Q: What does vdW-DF-cx give for YSc4InN6 in Amm2 (under biaxial strain of +2.4% in the (001) plane, other dimensions fixed)?
A: The calculated smallest direct gap is 1.048 eV.

Task: estimate the LDA result for hexagonal ZnSe.
Answer: calculated smallest direct gap 1.334 eV
In experiments on it, the band gap is 2.8 eV (wurtzite, 0 K, direct).

Q: What does PBE0@PBE give for a two-dimensional crystal of Bi2S3?
A: The calculated smallest direct gap is 2.658 eV.

Task: estimate the PW91 result for BaCaZr2O6 in Imm2.
Answer: calculated smallest direct gap 3.723 eV

Q: What does PBEsol give for In2Si2O7 in C2/m?
A: The calculated smallest direct gap is 2.871 eV.

Task: estimate the B3LYP result for Bi8Te9 in R-3m (-1% biaxial strain in the (0001) plane) (remark: doubtful).
Answer: calculated smallest direct gap 0.333 eV

Task: estimate the GLLB-SC result for Ta2O5 in Pmmn ((010) biaxial strain, ε = +2.25%).
Answer: calculated smallest direct gap 5.357 eV
In the lab, unstrained Ta2O5 (Amm2) shows a band gap of 4.0 eV (powder, diffuse reflectance).

Q: What does HSE06 give for ordered WS1.25Se0.75 in Pm (Pm ordered phase, 45% dissimilar pairs)?
A: The calculated smallest direct gap is 1.771 eV.

Task: estimate the PBE result for 2H-AgGaO2.
Answer: calculated smallest direct gap 1.644 eV
In the lab, AgGaO2 (β, cristobalite structure, Pna21) shows a band gap of 2.18 eV.

Q: What does HSE06 give for CsTlClBr in P4mm?
A: The calculated smallest direct gap is 3.657 eV.

Task: estimate the GW (G0W0 from PBE) result for 2H-SnS2 in P-3m1.
Answer: calculated smallest direct gap 2.499 eV
As measured, SnS2 (P-3m1) has a smallest direct gap of 2.88 eV (optical measurement).

Task: estimate the r2SCAN+D3(BJ) result for wurtzite MgTe ((0001) biaxial strain, ε = +2.4%).
Answer: calculated smallest direct gap 2.947 eV
When unstrained MgTe (β, wurtzite, P63mc) is measured, the band gap is 3.49 eV (direct).